Simulation summary

Formula; Symmetry; Case; Theory; Remark; Result; measured
Rb2FeF4; I4/mmm; -; r2SCAN+U; -; calculated E_gap 3.1 eV; -
Bi3SeS2I3; P31m; -; r2SCAN+D4; -; calculated direct gap E_g^dir 2.15 eV; -
elpasolite Cs2NaLaF6; -; -; r²SCAN; -; net magnetic moment μ 0.0 μ_B/atom; -
MgPtTe2Br2; P-3m1; -; r2SCAN+rVV10; -; "density 6.46 g/cm^3; decomposition energy ΔE_d (compound minus competing phases) 25 meV atom⁻¹; cohesion energy 3.69 eV atom⁻¹; density of states at the Fermi level 0.15 per eV per atom"; -
Al3RhO6; R-3; gap: HSE06, wavelength: 589, thickness: 500; r2SCAN+rVV10; -; calculated Kane parameter E_p for the transition across the lowest direct bandgap 0.09 eV; -
Ba2BiOsO6; R-3; -; HSE06; -; calculated E_gap 2.3 eV; -
Mg3Ni4O8; R-3m; -; r2SCAN+U; -; calculated direct gap E_g^dir 1.53 eV; -
La3Sn2Si; C2/c; -; r²SCAN; the magnetic order is undecided; "largest atom-resolved magnetic moment 0.06 Bohr magnetons; μ_0M 0.02 T; Fermi-level spin polarization magnitude 17 %; energy of the lowest non-ferromagnetic order relative to the ferromagnetic state 0.0 meV per magnetic atom"; -
Fe2TeO6; P21; -; r2SCAN+rVV10; -; energy of the lowest non-ferromagnetic order relative to the ferromagnetic state -219 meV per magnetic atom; -
Cr3Ir4O14; P42/mnm; -; a learned potential, at 300 K with vibrations, on a structure that the potential relaxed and DFT didn't; -; MLIP atomic volume at 300 K with phonon contributions 10.17 Å3/atom; -
Li4I3Br; I-42m; -; PBE; -; "density 3.24 g/cm^3; decomposition energy ΔE_d (compound minus competing phases) 6 meV atom⁻¹; cohesion energy 2.79 eV atom⁻¹"; -
ZrMo3; Pm-3n; -; r²SCAN; -; net magnetic moment μ 0.0 μ_B/atom; -
WICl2; Fdd2; -; r2SCAN+U; -; formation energy -0.8 eV atom⁻¹; -
UO3H3Cl; Cm; -; the learned potential PET-OMATPES, at its own relaxed structure and not DFT's; -; "volume V after geometry optimisation with a machine-learned force field 12.21 Å3/atom; E_f (MLIP energies, MLIP-relaxed geometries) -1.902 eV atom⁻¹; MLIP energy above competing phases (MLIP-relaxed structures) 65 meV atom⁻¹"; -
LuPaIr2; Cm; -; r²SCAN; -; net magnetic moment μ 0.0 μ_B/atom; -
Pb2GaO3Cl; R32; -; HSE06+D3; -; "calculated direct gap E_g^dir 3.68 eV; density 6.39 g/cm^3; decomposition energy ΔE_d (compound minus competing phases) 251 meV atom⁻¹"; -
Na2Ca3Ta2O9; R32; -; PBE; -; volume 14 Å3/atom; volume 13.77 Å³/atom (293 K, diffraction)
Eu2BeSi3; P6/mmm; -; r²SCAN; -; compression modulus 72 GPa; -
Li5OsO6; C2/m; -; r²SCAN; -; formation energy -1.9 eV atom⁻¹; -
Tl4AuBr3; I-43m; -; r2SCAN+rVV10; -; net magnetic moment μ 0.0 μ_B/atom; -
MgInF3; Pm-3m; -; HSE06; -; calculated E_gap 3.7 eV; -
Mg3Zr2Cl2F12; C2/m; -; r²SCAN; -; volume 17 Å3/atom; -
CsLa2CuSe6; C2/m; -; r2SCAN+rVV10; -; net magnetic moment μ 0.0 μ_B/atom; -
ordered Cs0.5Rb1.5O; R-3m; -; HSE06; -; volume 32 Å3/atom; -